Computed values

When monoclinic ordered Sb$_2$S$_{0.5}$Te$_{2.5}$ in #12 is calculated with PET-MAD-S 1.6+D3(BJ) (machine-learned potential), the shear modulus (Hill average) is 18.34 GPa, the Young's modulus (Hill average) is 45.88 GPa and the Poisson's ratio (Hill average) is 0.251. When KLiNb2O6 in R3 is calculated with vdW-DF-cx (remark: doubtful: the cell is unstable against strain in DFT), the shear modulus (Hill average) is 54.74 GPa, the Young's modulus (Hill average) is 137.8 GPa, the Poisson's ratio (Hill average) is 0.258, the longitudinal speed of sound in a polycrystal is 6.168 km/s, the transverse speed of sound in a polycrystal is 3.520 km/s and the elastic Debye temperature is 504.2 K. When triclinic Cu$_2$HPS$_4$ in #1 is calculated with PET-OMat-S (machine-learned potential), the shear modulus (Hill average) is 26.64 GPa, the Young's modulus (Hill average) is 66.61 GPa, the highest zone-centre vibration of the computed cell is 2373 cm⁻¹, the Poisson's ratio (Hill average) is 0.250, the longitudinal speed of sound in a polycrystal is 4.793 km/s and the transverse speed of sound in a polycrystal is 2.766 km/s. We ran SevenNet-l3i5 (machine-learned potential) on orthorhombic Co$_5$CuAl$_6$ in #65 and found that its shear modulus (Hill average) is 70.74 GPa, its Young's modulus (Hill average) is 186.1 GPa, its Poisson's ratio (Hill average) is 0.315, its longitudinal speed of sound in a polycrystal is 6.578 km/s, its transverse speed of sound in a polycrystal is 3.417 km/s and its elastic Debye temperature is 499.0 K. We ran MACE-MPA-0 (machine-learned potential) on tetragonal FeCoNi$_2$Pt$_4$ in #139 and found that its shear modulus (Hill average) is 91.95 GPa, its Young's modulus (Hill average) is 242.7 GPa, its highest zone-centre vibration of the computed cell is 239.8 cm⁻¹, its Poisson's ratio (Hill average) is 0.320, its longitudinal speed of sound in a polycrystal is 4.747 km/s and its transverse speed of sound in a polycrystal is 2.443 km/s. When chalcopyrite ZGP in #122 is calculated with DFT-PBEsol, the shear modulus (Hill average) is 51.30 GPa, the Young's modulus (Hill average) is 127.7 GPa, the elastic constant C11 is 130.6 GPa, the elastic constant C12 is 59.08 GPa, the elastic constant C13 is 60.18 GPa and the elastic constant C33 is 130.2 GPa. We ran PET-OMAD-S (machine-learned potential) on monoclinic ordered MgAl$_{0.5}$In$_{1.5}$Te$_4$ in #5 and found that its shear modulus (Hill average) is 13.24 GPa, its Young's modulus (Hill average) is 33.65 GPa, its highest zone-centre vibration of the computed cell is 307.6 cm⁻¹, its energy of mixing from MgAl2Te4 and MgIn2Te4 in the Ama2 structure is 0.016 meV/atom, its Poisson's ratio (Hill average) is 0.271 and its longitudinal speed of sound in a polycrystal is 2.877 km/s. We ran MACE-MPA-0 (machine-learned potential) on monoclinic La$_6$P$_5$S in #12 and found that its shear modulus (Hill average) is 46.31 GPa, its Young's modulus (Hill average) is 114.6 GPa, its Poisson's ratio (Hill average) is 0.238, its longitudinal speed of sound in a polycrystal is 5.113 km/s, its transverse speed of sound in a polycrystal is 2.999 km/s and its elastic Debye temperature is 328.2 K. When monoclinic Rb$_2$NbF$_2$Br$_4$ in #12 is calculated with PET-MAD-S 1.6 (machine-learned potential), the shear modulus (Hill average) is 6.36 GPa, the Young's modulus (Hill average) is 16.02 GPa, the Poisson's ratio (Hill average) is 0.258, the longitudinal speed of sound in a polycrystal is 2.270 km/s, the transverse speed of sound in a polycrystal is 1.296 km/s and the elastic Debye temperature is 137.6 K. We ran GAM on triclinic CuAgAl$_2$S$_2$Te$_2$ in #1 and found that its shear modulus (Hill average) is 21.77 GPa, its Young's modulus (Hill average) is 56.01 GPa, its highest zone-centre vibration of the computed cell is 373.3 cm⁻¹, its Poisson's ratio (Hill average) is 0.286, its longitudinal speed of sound in a polycrystal is 4.073 km/s and its transverse speed of sound in a polycrystal is 2.228 km/s. When monoclinic ordered In$_{0.25}$Al$_{0.25}$Ga$_{0.5}$P$_{0.75}$As$_{0.25}$ in #6 is calculated with DFT-HSE06, the shear modulus (Hill average) is 46.30 GPa, the Young's modulus (Hill average) is 116.3 GPa, the energy of mixing from InGa3P3As and InAl3P3As in the Pm structure is -1.071 meV/atom, the Poisson's ratio (Hill average) is 0.256, the Vickers hardness (empirical estimate) is 6.991 GPa and the longitudinal speed of sound in a polycrystal is 5.800 km/s. When monoclinic ordered Cs$_{0.5}$K$_{0.5}$AsF$_4$ in #5 is calculated with SevenNet-l3i5 (machine-learned potential), the shear modulus (Hill average) is 5.53 GPa, the Young's modulus (Hill average) is 14.36 GPa, the highest zone-centre vibration of the computed cell is 582.3 cm⁻¹, the energy of mixing from CsAsF4 and KAsF4 in the C2 structure is 0.700 meV/atom, the Poisson's ratio (Hill average) is 0.298 and the longitudinal speed of sound in a polycrystal is 2.449 km/s. When tetragonal LaYO$_2$Te in #107 is calculated with MACE-MPA-0 (machine-learned potential), the shear modulus (Hill average) is 36.71 GPa, the Young's modulus (Hill average) is 96.45 GPa, the elastic constant C11 is 170.6 GPa, the elastic constant C12 is 49.52 GPa, the elastic constant C13 is 51.46 GPa and the elastic constant C33 is 135.0 GPa. We ran DFT-PBEsol on Gd2S3-type yttria in #62 and found that its shear modulus (Hill average) is 74.34 GPa, its Young's modulus (Hill average) is 192.7 GPa, its Poisson's ratio (Hill average) is 0.296, its longitudinal speed of sound in a polycrystal is 6.550 km/s, its transverse speed of sound in a polycrystal is 3.524 km/s and its elastic Debye temperature is 504.4 K. Experimentally, Y2O3 (Ia-3) has a shear modulus of 69.6 GPa (ceramic, 298 K, extrapolated to zero porosity), a Young's modulus of 173 GPa, a Poisson's ratio of 0.298 (293 K), a longitudinal speed of sound of 6.88 km/s (at room temperature, by a pulse-echo method, on a polycrystal) and a transverse speed of sound of 3.67 km/s (polycrystal, 99.99% dense, ultrasonic pulse-echo). Experimentally, Y2O3 (bixbyite, Ia-3) has a Debye temperature of 460 K. When tetragonal Ti$_3$Au$_5$ in #123 is calculated with MACE-MPA-0 (machine-learned potential), the shear modulus (Hill average) is 39.98 GPa, the Young's modulus (Hill average) is 110.6 GPa, the elastic constant C11 is 178.6 GPa, the elastic constant C12 is 168.3 GPa, the elastic constant C13 is 126.9 GPa and the elastic constant C33 is 219.8 GPa. When Ba2CaAg2S4 in C2/m is calculated with MACE-MPA-0 (machine-learned potential), the shear modulus (Hill average) is 20.38 GPa, the Young's modulus (Hill average) is 53.17 GPa, the Poisson's ratio (Hill average) is 0.304, the longitudinal speed of sound in a polycrystal is 3.881 km/s, the transverse speed of sound in a polycrystal is 2.058 km/s and the elastic Debye temperature is 233.4 K. When monoclinic ordered Rb$_{0.2}$K$_{0.8}$F in #12 is calculated with SevenNet-l3i5 (machine-learned potential), the shear modulus (Hill average) is 15.59 GPa, the Young's modulus (Hill average) is 39.47 GPa, the Poisson's ratio (Hill average) is 0.266, the longitudinal speed of sound in a polycrystal is 4.241 km/s, the transverse speed of sound in a polycrystal is 2.396 km/s and the elastic Debye temperature is 289.5 K. We ran PET-OMat-S (machine-learned potential) on monoclinic Nb$_3$CoBi in #11 and found that its shear modulus (Hill average) is 49.52 GPa, its Young's modulus (Hill average) is 131.3 GPa, its Poisson's ratio (Hill average) is 0.326, its longitudinal speed of sound in a polycrystal is 4.468 km/s, its transverse speed of sound in a polycrystal is 2.272 km/s and its elastic Debye temperature is 284.5 K. When Sn2STe in Pmc21 is calculated with PET-MAD-S 1.6 (machine-learned potential), the shear modulus (Hill average) is 12.56 GPa, the Young's modulus (Hill average) is 31.78 GPa, the Poisson's ratio (Hill average) is 0.265, the longitudinal speed of sound in a polycrystal is 2.670 km/s, the transverse speed of sound in a polycrystal is 1.510 km/s and the elastic Debye temperature is 161.0 K. We ran PET-OMat-S (machine-learned potential) on Bi2AsTe in R-3m and found that its shear modulus (Hill average) is 12.42 GPa, its Young's modulus (Hill average) is 34.62 GPa, its elastic constant C11 is 79.30 GPa, its elastic constant C12 is 56.88 GPa, its elastic constant C13 is 46.03 GPa and its elastic constant C33 is 54.15 GPa. We ran SevenNet-l3i5+D3(BJ) (machine-learned potential) on monoclinic K$_2$Sn$_3$Te$_5$ in #12 and found that its shear modulus (Hill average) is 9.51 GPa, its Young's modulus (Hill average) is 24.72 GPa, its Poisson's ratio (Hill average) is 0.299, its longitudinal speed of sound in a polycrystal is 2.555 km/s, its transverse speed of sound in a polycrystal is 1.368 km/s and its elastic Debye temperature is 139.0 K. When rhombohedral Mg$_3$Rh$_3$In in #166 is calculated with MACE-MPA-0 (machine-learned potential), the shear modulus (Hill average) is 51.96 GPa, the Young's modulus (Hill average) is 131.3 GPa, the elastic constant C11 is 175.4 GPa, the elastic constant C12 is 64.02 GPa, the elastic constant C13 is 51.64 GPa and the elastic constant C33 is 150.4 GPa. We ran PET-OMat-S+D3(BJ) (machine-learned potential) on rhombohedral ordered Cd$_{0.8}$Zn$_{0.2}$S in #160 and found that its shear modulus (Hill average) is 17.97 GPa, its Young's modulus (Hill average) is 49.08 GPa, its elastic constant C11 is 88.21 GPa, its elastic constant C12 is 46.49 GPa, its elastic constant C13 is 44.11 GPa and its elastic constant C33 is 102.3 GPa. When ScRhSi3 in Cmmm is calculated with PET-OMAD-S (machine-learned potential), the shear modulus (Hill average) is 56.19 GPa, the Young's modulus (Hill average) is 146.8 GPa, the Poisson's ratio (Hill average) is 0.306, the longitudinal speed of sound in a polycrystal is 6.494 km/s, the transverse speed of sound in a polycrystal is 3.433 km/s and the elastic Debye temperature is 451.8 K. When orthorhombic Ta$_5$VN$_{10}$ in #38 is calculated with MACE-MPA-0 (machine-learned potential), the shear modulus (Hill average) is 90.97 GPa, the Young's modulus (Hill average) is 240.6 GPa, the highest zone-centre vibration of the computed cell is 817.1 cm⁻¹, the Poisson's ratio (Hill average) is 0.322, the longitudinal speed of sound in a polycrystal is 6.197 km/s and the transverse speed of sound in a polycrystal is 3.174 km/s. When Ge3As2P in C2/m is calculated with rVV10, the shear modulus (Hill average) is 24.91 GPa, the Young's modulus (Hill average) is 61.01 GPa and the Poisson's ratio (Hill average) is 0.225. We ran PET-OMAD-S (machine-learned potential) on Zr2InAl in P4/mmm and found that its shear modulus (Hill average) is 55.43 GPa, its Young's modulus (Hill average) is 141.1 GPa, its elastic constant C11 is 164.9 GPa, its elastic constant C12 is 69.94 GPa, its elastic constant C13 is 75.36 GPa and its elastic constant C33 is 159.7 GPa. When tetragonal HfTaN in #129 is calculated with MACE-MPA-0 (machine-learned potential), the shear modulus (Hill average) is 116.0 GPa, the Young's modulus (Hill average) is 302.6 GPa, the elastic constant C11 is 367.1 GPa, the elastic constant C12 is 171.8 GPa, the elastic constant C13 is 199.8 GPa and the elastic constant C33 is 475.4 GPa. We ran SevenNet-0 (machine-learned potential) on Pt4Cu3Sn in I4/mmm and found that its shear modulus (Hill average) is 46.00 GPa, its Young's modulus (Hill average) is 127.8 GPa, its elastic constant C11 is 255.3 GPa, its elastic constant C12 is 165.5 GPa, its elastic constant C13 is 171.7 GPa and its elastic constant C33 is 216.8 GPa. We ran MACE-MPA-0 (machine-learned potential) on PdPt3Se8 in R-3 and found that its shear modulus (Hill average) is 29.14 GPa, its Young's modulus (Hill average) is 78.77 GPa, its elastic constant C11 is 123.5 GPa, its elastic constant C12 is 69.47 GPa, its elastic constant C13 is 70.24 GPa and its elastic constant C33 is 128.6 GPa. We ran MACE-MPA-0 (machine-learned potential) on orthorhombic CdAlInO$_4$ in #74 and found that its shear modulus (Hill average) is 56.22 GPa, its Young's modulus (Hill average) is 148.9 GPa, its highest zone-centre vibration of the computed cell is 628.0 cm⁻¹, its energy of mixing from CdIn2O4 and CdAl2O4 in the Fd-3m structure is 32.95 meV/atom, its Poisson's ratio (Hill average) is 0.325 and its longitudinal speed of sound in a polycrystal is 5.996 km/s. When In4AlSb5 in I-4m2 is calculated with PET-OMat-S (machine-learned potential), the shear modulus (Hill average) is 18.97 GPa, the Young's modulus (Hill average) is 49.26 GPa, the elastic constant C11 is 70.23 GPa, the elastic constant C12 is 19.97 GPa, the elastic constant C13 is 32.25 GPa and the elastic constant C33 is 56.58 GPa.